{"compound": "magnesium germanium nitride", "space_group": "R3m", "system": "uniaxially strained by +0.5% along [0001]", "method": "HSE", "calculated band-gap energy [eV]": 1.51, "experiment": "MgGeN2 (Pna21): band gap = 4.28 eV (film, optical transmittance)"}
{"compound": "MgZn3Se2Te2", "space_group": "P3m1", "method": "MS2", "calculated band-gap energy [eV]": 1.16}
{"compound": "InAl2BN4", "space_group": "P-42m", "system": "at 2.5 GPa", "method": "SCAN", "calculated band-gap energy [eV]": 2.56}
{"compound": "SnCu₂SeTe₂", "space_group": "Cmc2₁", "method": "BEEF-vdW", "calculated band-gap energy [eV]": 0.00}
{"compound": "Sc2RuNi", "space_group": "P4/mmm", "method": "HSEsol", "calculated band-gap energy [eV]": 0.00}
{"compound": "Mg₂Os₂P (magnesium osmium phosphide)", "space_group": "P4/mbm", "method": "r2SCAN+SOC", "calculated band-gap energy [eV]": 0.00}
{"compound": "ordered Cd₀.₂₅Zn₀.₇₅Se₀.₂₅Te₀.₇₅", "space_group": "R3m", "system": "pressurized to 2 GPa", "method": "BEEF-vdW", "calculated band-gap energy [eV]": 0.88}
{"compound": "molybdenum borocarbide", "space_group": "Amm2", "method": "AM05+SOC", "calculated band-gap energy [eV]": 0.00, "experiment": "Mo2BC (Cmcm): band gap = 0 eV (a metal, no gap)"}
{"compound": "thortveitite-type Sc2Ge2O7", "space_group": "C2/m", "system": "+0.75% biaxial strain in the (100) plane", "method": "TPSS", "calculated band-gap energy [eV]": 4.63}
{"compound": "PbTe₂ (lead telluride)", "space_group": "Pa3̄", "method": "sX-LDA", "calculated band-gap energy [eV]": 0.27}
{"compound": "zinc sulphide", "space_group": "R3m", "system": "lattice fixed to that of ZnSe", "method": "HSE", "calculated band-gap energy [eV]": 2.78, "experiment": "ZnS (phase not stated): band gap = 3.8 eV (n-type)"}
{"compound": "marcasite-type ruthenium dinitride", "system": "uniaxially strained by +3% along [001]", "method": "r2SCAN-L", "calculated band-gap energy [eV]": 0.00}